How well do first-principles methods describe C6H7BrN2O2 (Fdd2)?

Volume
- calculated, r2SCAN+rVV10: 10.46 Å³/atom
- measured: 11.06 Å³/atom (293 K, diffraction)